Calculated properties

At the r²SCAN0 level, ordered HfS₀.₈Se₁.₂ (C2/m, No. 12) shows a calculated Eg (direct) of 2.361 eV.
At the DD-RSH-CAM level, NbNO₂F₆ (C2/m, No. 12) (external pressure of 1 GPa) shows a calculated Eg (direct) of 10.10 eV.
At the vdW-DF-cx level, Cu₄PdU (F4̄3m, No. 216) shows a calculated Eg (direct) of 0.258 eV.
According to GW (G₀W₀@PBE), AsCl₅ (P2₁/c, No. 14) has a calculated Eg (direct) of 3.393 eV.
According to LAK, C10H10Cl2CdN6O2 (P-1) (+1.2% biaxial strain in the (001) plane) has a calculated Eg (direct) of 3.101 eV.
According to SCAN+rVV10, SnTe (I4/mmm, No. 139) (in the unit cell of PbTe) (remark: doubtful: the gap is so narrow that the bands may be crossed or inverted) has a calculated Eg (direct) of 0.597 eV. When unstrained SnTe (Fm-3m) is measured, the band gap is 0.3 eV (0 K).
At the B1WC level, RbZn4As3 (P4/mmm) shows a calculated Eg (direct) of 0.765 eV. In experiments on RbZn4As3 (P4/mmm), the band gap is 0.58 eV (polycrystal, Arrhenius fit of intrinsic resistivity above 595 K).
At the evGW0@r²SCAN level, orthorhombic Cu₂BaSe₂ (-1.2% (001) biaxial strain) shows a calculated Eg (direct) of 1.223 eV. In the lab, unstrained Cu2BaSe2 (Pnma) shows a band gap of 1.8 eV (powder, 295 K, diffuse reflectance).
At the HSEsol level, B₂NP (Pmma, No. 51) shows a calculated Eg (direct) of 1.210 eV.
At the hybrid DFT (HSE06) level, CaCdAs (C2/m) (on the lattice of CaZnAs) shows a calculated Eg (direct) of 1.564 eV, a G_VRH of 24.19 GPa, a Young's modulus (Voigt–Reuss–Hill average) of 65.66 GPa, a Poisson's ratio (Hill) of 0.357, an aggregate compressional wave velocity VP of 4.466 km s⁻¹ and a vt (polycrystal) of 2.105 km s⁻¹.
According to GW (G₀W₀@r²SCAN), Sr2In2S5 (Ima2) has a calculated Eg (direct) of 1.609 eV.
At the GLLB-SC level, chalcopyrite CdGeP2 (I-42d) (+3% biaxial strain in the (001) plane) shows a calculated Eg (direct) of 1.267 eV. Experimentally, unstrained CdGeP2 (I-42d) has a band gap of 1.8 eV.
According to DD-PBE0+SOC, C4H6I2N2Zn (Cmcm) has a calculated Eg (direct) of 6.500 eV.
According to DFT (r2SCAN), a nanosheet of ordered Hf₀.₂₅Zr₀.₂₅Ti₀.₅Se₂ (in-plane uniaxial ε = +1%, ⊥ shortest lattice translation, other dimensions kept constant) has a calculated Eg (direct) of 0.281 eV.
According to WC, CdRb₂Ge (Cmcm, No. 63) has a calculated Eg (direct) of 0.264 eV.
At the evGW0@r²SCAN level, GaB₅N₄P₂ (P6̄m2, No. 187) shows a calculated Eg (direct) of 1.784 eV.
At the DD-r²SCANH level, Be₇CdS₅Se₃ (P3m1, No. 156) shows a calculated Eg (direct) of 3.428 eV and a median optical transition energy E_med of 8.489 eV.
At the hybrid DFT (HSE06) level, CuAgSr₂S₂F₂ (P4̄m2, No. 115) shows a calculated Eg (direct) of 2.483 eV and a median optical transition energy E_med of 7.363 eV.
At the hybrid DFT (HSE06) level, Al₂MgO₄ (Cmce, No. 64) shows a calculated Eg (direct) of 5.388 eV.
At the GW (G₀W₀@PBE) level, SnPbO₃ (P4mm, No. 99) shows a calculated Eg (direct) of 3.415 eV. When SnPbO3 (Fd-3m) is measured, the band gap is 2.8 eV (powder, UV-vis diffuse reflectance).
According to DFT (r2SCAN), WBi₂O₆ (Aea2, No. 41) (-2% (100) biaxial strain) has a calculated Eg (direct) of 2.309 eV.
At the B3LYP level, Sn₃Hf₂S₄Se₆ (P3m1, No. 156) (+0.75% (0001) biaxial strain) shows a calculated Eg (direct) of 2.193 eV.
At the hybrid DFT (HSE06) level, BaCa3Ge4O12 (Pm) (-3.6% biaxial strain in the (100) plane, other dimensions held) shows a calculated Eg (direct) of 3.855 eV.
According to DFT (r2SCAN), ordered KSbS₀.₅Se₁.₅ (P1, No. 1) (external pressure of 4 GPa) has a calculated Eg (direct) of 1.351 eV.
At the hybrid DFT (HSE06) level, InBa₂SbO₆ (P4/mmm, No. 123) shows a calculated Eg (direct) of 2.576 eV.
At the mBEEF level, C₄H₁₂F₄O₂S₂Pb₂ (P1̄, No. 2) (external pressure of 4.5 GPa) shows a calculated Eg (direct) of 4.501 eV.
At the DFT (LDA) level, HfS₂Br₂ (C2/m, No. 12) shows a calculated Eg (direct) of 1.526 eV.
According to vdW-DF, C₂₂H₁₆N₂ (P2₁/c, No. 14) (external pressure of 0.5 GPa) has a calculated Eg (direct) of 2.199 eV.
At the rMGGAC level, PtBaTeO₆ (P312, No. 149) shows a calculated Eg (direct) of 2.978 eV.
At the hybrid DFT (HSE06) level, TiFe₄Si₃ (P4/mmm, No. 123) (+2% (001) biaxial strain) shows a calculated Eg (direct) of 1.028 eV.
According to AM05, Nb₂Mg₃Se₈ (C2/m, No. 12) has a calculated Eg (direct) of 1.396 eV.
At the hybrid DFT (HSE06) level, MgCd3Se4 (R3m) shows a calculated Eg (direct) of 1.849 eV.